Computed values

At the DFT (r2SCAN) level, monoclinic GaInAl2N4 (C2/m, #12) shows a theoretical band gap of 2.68 eV.
At the DFT-PBEsol level, tetragonal Cs2NaFeClF5 (I4mm, #107) shows a magnetic moment of 0.50 μB/atom.
According to DFT-PBEsol, monoclinic Pb3SnS4 (C2/c, #15) (-0.5% uniaxial strain along [001]) (remark: doubtful: the gap is so narrow that the bands may be crossed or inverted) has a theoretical smallest direct gap of 0.046 eV.
At the DFT (r2SCAN) level, tetragonal Cr2FePt9 (P4/mmm, #123) shows an elastic constant C13 of 194.7 GPa, an elastic constant C33 of 343.0 GPa, an elastic constant C44 of 113.5 GPa, a largest spin moment on one atom of 3.613 μB, a Poisson's ratio (Hill average) of 0.325 and a longitudinal speed of sound in a polycrystal of 4.557 km/s.
At the hybrid DFT (HSE06) level, low quartz (silica) (+3% shear strain between [0001] and [11-20]) shows an electron effective mass of 0.51 m_e. In experiments on SiO2 (amorphous), the electron mass is 0.5 m_e (film, tunnelling effective mass, thermally grown thin oxide, Fowler-Nordheim tunnelling).
According to optB88-vdW, tetragonal manganese monoboride (I41/amd, #141) has a magnetic moment of 0.85 μB/atom. When MnB (Pnma) is measured, the saturation moment per atom is 0.96 μB (0 K).
At the r2SCAN+rVV10 level, tetragonal CrSn3 (I4/mmm, #139) shows a magnetic moment of 1.05 μB/atom.
According to HSE06+D3, triclinic C18H10Cl2O2S2 (P-1, #2) (at 2 GPa) has a lattice constant a of 3.698 Å, a lattice constant b of 8.549 Å, a lattice constant c of 11.01 Å, a density of 1.887 g/cm³, a mean distance to the nearest neighbour of 1.262 Å and a shortest distance from O to its first shell of neighbours of 1.224 Å. In experiments on C18H10Cl2O2S2 (P-1), a = 3.861, b = 8.825, c = 11.232 Å (single crystal, 130 K, single-crystal X-ray diffraction, on the paper's own axes).
According to DFT-PBEsol, tetragonal Sc5Pt4Sn (P4/mmm, #123) (+2.4% uniaxial strain along [100]) (remark: doubtful: the k-mesh, or the interpolation on it, may be too coarse) has a volume of 18.3 Å³/atom.
At the MACE-MPA-0 (machine-learned potential) level, rhombohedral Sc5Ga2C3 (R-3m, #166) shows an elastic constant C44 of 52.09 GPa, a Poisson's ratio (Hill average) of 0.231, a longitudinal speed of sound in a polycrystal of 6.042 km/s, a transverse speed of sound in a polycrystal of 3.576 km/s and an elastic Debye temperature of 466.2 K.
According to hybrid DFT (HSE06), V3WTi2C6 (P-3m1) has a theoretical band gap of 0.00 eV.
According to DFT-PBEsol, trigonal TiIrCuAl5 (P3m1, #156) has a volume of 15.3 Å³/atom.